Calculated properties

rock-salt CaSe (Fm-3m) was studied in DFT (LDA), where its shear modulus (Hill average) equals 37.88 GPa, its Young's modulus (Hill average) equals 93.19 GPa, its elastic constant C11 equals 133.5 GPa, its elastic constant C12 equals 19.59 GPa and its elastic constant C44 equals 28.66 GPa. HfGe3O8 (Immm) was studied in DFT-PBEsol, where its shear modulus (Hill average) equals 113.1 GPa, its Young's modulus (Hill average) equals 290.2 GPa, its highest zone-centre vibration of the computed cell equals 853.3 cm⁻¹, its energy of mixing from GeO2 and HfO2 in the P42/mnm structure equals 69.17 meV/atom, its Poisson's ratio (Hill average) equals 0.283 and its longitudinal speed of sound in a polycrystal equals 7.256 km/s. Within PET-OMAD-S (machine-learned potential), ruthenium diselenide (Pa-3, cubic) (pressurized to 6 GPa) is found to have a shear modulus (Hill average) of 109.8 GPa, a Young's modulus (Hill average) of 272.6 GPa, an elastic constant C11 of 360.2 GPa, an elastic constant C12 of 82.93 GPa, an elastic constant C44 of 93.95 GPa and a Poisson's ratio (Hill average) of 0.241. Within MACE-MPA-0 (machine-learned potential), Na3OI (Pm-3m, cubic) is found to have a shear modulus (Hill average) of 26.43 GPa, a Young's modulus (Hill average) of 63.04 GPa, an elastic constant C11 of 59.82 GPa, an elastic constant C12 of 21.36 GPa, an elastic constant C44 of 32.71 GPa and a Poisson's ratio (Hill average) of 0.193. Li (Fm-3m) was studied in PET-OMAD-S (machine-learned potential), where its shear modulus (Hill average) equals 6.42 GPa, its Young's modulus (Hill average) equals 16.61 GPa, its elastic constant C11 equals 17.17 GPa, its elastic constant C12 equals 11.54 GPa, its elastic constant C44 equals 11.03 GPa and its Poisson's ratio (Hill average) equals 0.294. Experimentally, Li (bcc, Im-3m) has a Poisson's ratio of 0.36 (polycrystal, derived from measured elastic moduli). Experimentally, Li (phase not stated) has a Young's modulus of 11.5 GPa (83 K, low reliability). Experimentally, Li (β (bcc, A2), Im-3m) has a shear modulus of 4.2 GPa. Within PET-OMAD-S (machine-learned potential), Ag3Al (Pm-3m, cubic) is found to have a shear modulus (Hill average) of 28.84 GPa, a Young's modulus (Hill average) of 79.33 GPa, a highest zone-centre vibration of the computed cell of 207.4 cm⁻¹, an energy of mixing from Al and Ag in the Fm-3m structure of -79.86 meV/atom, a Poisson's ratio (Hill average) of 0.376 and a longitudinal speed of sound in a polycrystal of 4.015 km/s. antifluorite rubidium sulfide was studied in DFT-PBEsol, where its shear modulus (Hill average) equals 8.03 GPa, its Young's modulus (Hill average) equals 20.91 GPa, its elastic constant C11 equals 31.35 GPa, its elastic constant C12 equals 10.84 GPa and its elastic constant C44 equals 6.81 GPa. B1 indium nitride was studied in DFT-PBEsol, where its shear modulus (Hill average) equals 104.7 GPa, its Young's modulus (Hill average) equals 262.8 GPa, its elastic constant C11 equals 287.6 GPa, its elastic constant C12 equals 124.6 GPa, its elastic constant C44 equals 123.8 GPa and its highest zone-centre vibration of the computed cell equals 479.0 cm⁻¹. wurtzite AlN (P63mc) (-1.2% uniaxial strain along [1-100]) was studied in DFT-PBEsol, where its shear modulus (Hill average) equals 119.7 GPa, its Young's modulus (Hill average) equals 301.0 GPa, its energy relative to the unstrained cell equals 1.515 meV/atom, its uniaxial stress, positive in tension equals -3.790 GPa and its Poisson's ratio (Hill average) equals 0.258. Experiment gives unstrained AlN (P63mc) a shear modulus of 127 GPa (ceramic, hot pressed, 1% porosity), a Young's modulus of 320 GPa (295 K, ultrasonic pulse-echo overlap) and a Poisson's ratio of 0.234 (ceramic, sample density 3.254 g/cm3). Within DFT-PBEsol, α-LiAlO2 (R-3m) is found to have a shear modulus (Hill average) of 109.4 GPa, a Young's modulus (Hill average) of 263.8 GPa, an elastic constant C11 of 414.7 GPa, an elastic constant C12 of 88.49 GPa and an elastic constant C13 of 31.98 GPa. Within PET-OMAD-S (machine-learned potential), ZrHf2B6 (R-3m, rhombohedral) is found to have a shear modulus (Hill average) of 207.5 GPa, a Young's modulus (Hill average) of 477.5 GPa, a highest zone-centre vibration of the computed cell of 756.4 cm⁻¹, an energy of mixing from HfB2 and ZrB2 in the P6/mmm structure of -0.250 meV/atom, a Poisson's ratio (Hill average) of 0.151 and a longitudinal speed of sound in a polycrystal of 7.252 km/s. Within PET-OMAD-S (machine-learned potential), InAg2Hf (Fm-3m, cubic) is found to have a shear modulus (Hill average) of 24.77 GPa, a Young's modulus (Hill average) of 69.25 GPa, an elastic constant C11 of 119.8 GPa, an elastic constant C12 of 109.3 GPa, an elastic constant C44 of 59.79 GPa and a Poisson's ratio (Hill average) of 0.398. Al6Ru (R-3, rhombohedral) was studied in PET-MAD-S 1.6 (machine-learned potential), where its shear modulus (Hill average) equals 81.72 GPa, its Young's modulus (Hill average) equals 199.6 GPa, its elastic constant C11 equals 220.3 GPa, its elastic constant C12 equals 62.72 GPa, its elastic constant C13 equals 75.68 GPa and its elastic constant C33 equals 204.9 GPa. Within DFT (LDA), ordered In0.5Al0.5N (R-3m, rhombohedral) (in the ScAlN2 lattice) is found to have a shear modulus (Hill average) of 177.9 GPa, a Young's modulus (Hill average) of 446.3 GPa, an elastic constant C11 of 530.9 GPa, an elastic constant C12 of 184.2 GPa and an elastic constant C13 of 177.4 GPa. rock salt zirconium carbide (Fm-3m, cubic) (pressurized to 3 GPa) was studied in PET-OMAD-S (machine-learned potential), where its shear modulus (Hill average) equals 142.8 GPa, its Young's modulus (Hill average) equals 354.6 GPa, its elastic constant C11 equals 507.0 GPa, its elastic constant C12 equals 90.07 GPa, its elastic constant C44 equals 110.3 GPa and its Poisson's ratio (Hill average) equals 0.242. In the lab, ZrC (Fm-3m) at ambient pressure shows a shear modulus of 172 GPa (single crystal, 298 K, carbon-deficient, C/Zr 0.89-0.94), a C44 of 160 GPa (roughly, at room temperature, from phonon dispersion curves) and a Poisson's ratio of 0.196. In the lab, ZrC (cubic, Fm-3m) at ambient pressure shows a Young's modulus of 407 GPa (polycrystal, 293 K), a C11 of 472 GPa (single crystal, 298 K) and a C12 of 98.7 GPa (single crystal, 298 K). zinc blende lithium iodide (F-43m, cubic) was studied in DFT (LDA), where its shear modulus (Hill average) equals 5.08 GPa, its Young's modulus (Hill average) equals 13.99 GPa, its energy relative to the rocksalt structure equals 22.25 meV/atom, its Poisson's ratio (Hill average) equals 0.376 and its longitudinal speed of sound in a polycrystal equals 2.624 km/s. As measured, LiI (Fm-3m) has a Poisson's ratio of 0.264 (single crystal, 300 K) and a longitudinal speed of sound of 2.85 km/s (298 K). As measured, LiI (NaCl structure, Fm-3m) has a Young's modulus of 27.45 GPa (polycrystal, 298 K, Voigt-Reuss-Hill average of single-crystal constants, from single-crystal elastic constants). As measured, LiI (rock salt, Fm-3m) has a shear modulus of 10.89 GPa (single crystal, 295 K, Hill average of single-crystal constants, ultrasonic pulse). Within PET-OMAD-S (machine-learned potential), cesium silver bismuth bromide (Fm-3m, cubic) is found to have a shear modulus (Hill average) of 9.27 GPa, a Young's modulus (Hill average) of 24.79 GPa, an elastic constant C11 of 43.20 GPa, an elastic constant C12 of 16.34 GPa, an elastic constant C44 of 7.21 GPa and a Poisson's ratio (Hill average) of 0.337. Measurements on it find a Young's modulus of 22.6 GPa, a C11 of 44.52 GPa (single crystal, inelastic X-ray scattering), a C12 of 19.4 GPa (single crystal, 293 K, Brillouin light scattering) and a C44 of 10.1 GPa (single crystal, 293 K, Brillouin light scattering). wurtzite boron phosphide was studied in PET-OMAD-S (machine-learned potential), where its shear modulus (Hill average) equals 137.6 GPa, its Young's modulus (Hill average) equals 321.8 GPa, its elastic constant C11 equals 359.8 GPa, its elastic constant C12 equals 80.84 GPa, its elastic constant C13 equals 42.25 GPa and its elastic constant C33 equals 412.0 GPa. As measured, BP (F-43m) has a shear modulus of 136 GPa and a Young's modulus of 324 GPa. CuAu-ordered In0.5Ga0.5P was studied in DFT-PBEsol, where its shear modulus (Hill average) equals 40.45 GPa, its Young's modulus (Hill average) equals 102.8 GPa, its elastic constant C11 equals 135.8 GPa, its elastic constant C12 equals 30.21 GPa and its elastic constant C13 equals 56.46 GPa. ScKO2 (R-3m, rhombohedral) was studied in DFT-PBEsol, where its shear modulus (Hill average) equals 66.97 GPa, its Young's modulus (Hill average) equals 166.1 GPa, its elastic constant C11 equals 230.5 GPa, its elastic constant C12 equals 63.99 GPa and its elastic constant C13 equals 42.57 GPa. ordered Sc0.5In0.5N (R-3m, rhombohedral) ((10-10)-plane biaxial strain: +2.4%) was studied in DFT-PBEsol, where its shear modulus (Hill average) equals 94.66 GPa, its Young's modulus (Hill average) equals 238.7 GPa, its energy relative to the unstrained cell equals 15.73 meV/atom, its mean in-plane stress, positive in tension equals 8.475 GPa and its Poisson's ratio (Hill average) equals 0.261. NaCl-type barium sulfide was studied in DFT-PBEsol, where its shear modulus (Hill average) equals 26.01 GPa, its Young's modulus (Hill average) equals 65.79 GPa, its elastic constant C11 equals 104.6 GPa, its elastic constant C12 equals 17.64 GPa and its elastic constant C44 equals 18.19 GPa. ordered ZnS0.5Se0.5 (P-4m2, tetragonal) ((001)-plane biaxial strain: +3%) was studied in DFT-PBEsol, where its shear modulus (Hill average) equals 30.77 GPa, its Young's modulus (Hill average) equals 79.74 GPa, its elastic constant C11 equals 113.9 GPa, its elastic constant C12 equals 31.41 GPa and its elastic constant C13 equals 53.93 GPa. Within DFT-PBEsol, Mg2SrSb2 (P-3m1, trigonal) is found to have a shear modulus (Hill average) of 26.99 GPa, a Young's modulus (Hill average) of 66.36 GPa, an elastic constant C11 of 79.57 GPa, an elastic constant C12 of 26.08 GPa and an elastic constant C13 of 22.57 GPa. rock-salt BaO (Fm-3m) was studied in PET-OMAD-S (machine-learned potential), where its shear modulus (Hill average) equals 38.11 GPa, its Young's modulus (Hill average) equals 97.31 GPa, its elastic constant C11 equals 132.6 GPa, its elastic constant C12 equals 42.67 GPa, its elastic constant C44 equals 34.13 GPa and its Poisson's ratio (Hill average) equals 0.277. Measurements on it find a shear modulus of 36.7 GPa (rock salt, 280 K, adiabatic, Hill average of single-crystal constants, ultrasonic pulse), a C11 of 126.1 GPa (experimental value quoted from Madelung's handbook), a C12 of 50 GPa, a C44 of 35.5 GPa (single crystal, 293 K, ultrasonic) and a Poisson's ratio of 0.297 (isotropic average of measured elastic constants). Within PET-OMAD-S (machine-learned potential), rock salt tantalum carbide (Fm-3m, cubic) (pressurized to 8 GPa) is found to have a shear modulus (Hill average) of 164.2 GPa, a Young's modulus (Hill average) of 423.9 GPa, an elastic constant C11 of 735.0 GPa, an elastic constant C12 of 139.5 GPa, an elastic constant C44 of 107.7 GPa and a Poisson's ratio (Hill average) of 0.291. As measured, TaC (B1, Fm-3m) at ambient pressure has a C11 of 595 GPa (single crystal, ultrasonics), a C12 of 150 GPa (single crystal, neutron data) and a C44 of 153 GPa (single crystal, ultrasonics). As measured, TaC (Fm-3m) at ambient pressure has a shear modulus of 216 GPa (room-temperature experiment of Brown et al. 1966), a Young's modulus of 560 GPa and a Poisson's ratio of 0.24 (experiment of Brown et al. 1966). Within SevenNet-l3i5 (machine-learned potential), TiNbRu2 (P4/mmm) is found to have a shear modulus (Hill average) of 43.93 GPa, a Young's modulus (Hill average) of 124.1 GPa, an elastic constant C11 of 273.2 GPa, an elastic constant C12 of 209.9 GPa, an elastic constant C13 of 219.4 GPa and an elastic constant C33 of 279.6 GPa. Within PET-OMAD-S (machine-learned potential), monoclinic HfO2 (P21/c) is found to have a shear modulus (Hill average) of 99.71 GPa, a Young's modulus (Hill average) of 255.2 GPa, a Poisson's ratio (Hill average) of 0.280, a longitudinal speed of sound in a polycrystal of 5.628 km/s, a transverse speed of sound in a polycrystal of 3.113 km/s and an elastic Debye temperature of 459.9 K. In the lab, it shows a shear modulus of 109.2 GPa (powder, sonic resonance at room temperature), a Young's modulus of 240 GPa (monoclinic, 298 K) and a Debye temperature of 484 K (polycrystal, from elastic constants, from sonic-resonance elastic moduli). In the lab, HfO2 (phase not stated) shows a Poisson's ratio of 0.25 (bulk value). NiAs-type scandium monotelluride (P6_3/mmc, hexagonal) was studied in PET-OMAD-S (machine-learned potential), where its shear modulus (Hill average) equals 26.04 GPa, its Young's modulus (Hill average) equals 68.72 GPa, its elastic constant C11 equals 87.23 GPa, its elastic constant C12 equals 36.02 GPa, its elastic constant C13 equals 67.31 GPa and its elastic constant C33 equals 89.40 GPa. GaCuTi2 (I4/mmm, tetragonal) was studied in MACE-MPA-0 (machine-learned potential), where its shear modulus (Hill average) equals 46.54 GPa, its Young's modulus (Hill average) equals 122.2 GPa, its elastic constant C11 equals 152.3 GPa, its elastic constant C12 equals 70.19 GPa, its elastic constant C13 equals 97.79 GPa and its elastic constant C33 equals 145.8 GPa. SrGaSnH (P3m1) was studied in DFT-PBEsol, where its shear modulus (Hill average) equals 33.88 GPa, its Young's modulus (Hill average) equals 80.95 GPa, its elastic constant C11 equals 117.5 GPa, its elastic constant C12 equals 29.52 GPa and its elastic constant C13 equals 20.20 GPa. Al3NAs2 (I-4m2, tetragonal) was studied in PET-OMAD-S (machine-learned potential), where its shear modulus (Hill average) equals 46.48 GPa, its Young's modulus (Hill average) equals 119.2 GPa, its elastic constant C11 equals 169.0 GPa, its elastic constant C12 equals 49.11 GPa, its elastic constant C13 equals 71.77 GPa and its elastic constant C33 equals 109.0 GPa.